Calculated properties

Within HSE, rock salt TaC in Fm-3m (uniaxial strain ε = +0.8% along [110]) is found to have an atomic volume of 11.1 Å^3/atom. Experiment gives unstrained TaC (Fm-3m) a volume of 11.04 Å³/atom (diffraction).